At the DFT-r2SCAN level, Ru4Pd4Ni (I4/mmm) (+3% uniaxial strain parallel to [001]) shows an average volume per atom of 14.1 Å³/atom. At the DFT-PBEsol level, μ-Nb6Co7 (R-3m) (under 20 GPa pressure) shows an average volume per atom of 12.3 Å³/atom. At the MACE-MPA-0+D3(BJ) (machine-learned potential) level, Al3B5N8 (P-6m2) (under 8 GPa pressure) shows an average volume per atom of 9.4 Å³/atom. According to DFT-PBEsol, tetragonal Mo5Si3 (I4/mcm) (at 2 GPa) has an average volume per atom of 14.0 Å³/atom. Measurements on Mo5Si3 (I4/mcm) at ambient pressure find a volume of 14.17 Å³/atom (diffraction). At the PET-MAD-S 1.6+D3(BJ) (machine-learned potential) level, Sb2S7 (P-1) ((001) biaxial strain, ε = -2%) shows an average volume per atom of 25.3 Å³/atom. At the DFT-HSE06 level, CuAgGa4As2Te4 (C222) (at 8 GPa) shows an average volume per atom of 24.1 Å³/atom. According to DFT-PBEsol, Ge5SnS5Te (P3m1) has an average volume per atom of 22.2 Å³/atom. At the DFT-HSE06 level, SrCaPb2Te4 (P2/m) shows an average volume per atom of 35.1 Å³/atom.